At the DFT (PBEsol) level, C7Si6Sn in No. 160 shows an a-axis length of 3.149 Å, a lattice parameter c of 54.29 Å, a density of 3.968 g/cm3 and a mean distance to the closest neighbouring atom of 1.895 Å.
According to DFT (PBE), ordered Sn0.5Ge1.5SiN4 in No. 6 (under +3% shear between [001] and [010]) has an electron effective mass m* of 0.30 m_e.
At the TPSS level, HfTi3Si4 in Pm (-1.5% biaxial strain in the (001) plane) shows a density of electronic states g(E) within roughly 0.2 eV on either side of the Fermi level of 0.301 states/eV per atom.
According to PET-OMat-S (machine-learned potential), rock-salt InAs in Fm-3m has a cell volume per atom of 23.8 A^3/atom. In the lab, InAs (F-43m) shows a volume of 27.79 Å³/atom (diffraction).
At the DFT-LDA level, AuZn3B in P6/mmm (at 6 GPa) shows a density of electronic states g(E) within roughly 0.2 eV on either side of the Fermi level of 0.177 states/eV per atom.
According to DFT (PBE), Ge3Si2 in R3m (-1.6% biaxial strain in the (0001) plane) has an orientationally averaged effective hole mass (harmonic average) of 0.108 m_e, an energy difference ΔE with respect to the unstrained lattice of 6.787 meV atom⁻¹ and a ⟨σ∥⟩ (tension positive) of -3.032 GPa.
At the rigid-ion Morse (force field) level, ordered Mg0.25Zn0.75O in No. 156 (ε_biax = +2% in the (0001) plane) shows a cell volume per atom of 11.8 A^3/atom.
At the DFT (PBEsol) level, Co3La2 in No. 64 (ε_biax = +2% in the (001) plane) shows a density of electronic states g(E) within roughly 0.2 eV on either side of the Fermi level of 0.973 states/eV per atom, a spin polarization P close to the Fermi level of -31.32 %, an energy difference ΔE with respect to the unstrained lattice of 1.349 meV atom⁻¹ and a ⟨σ∥⟩ (tension positive) of 0.623 GPa.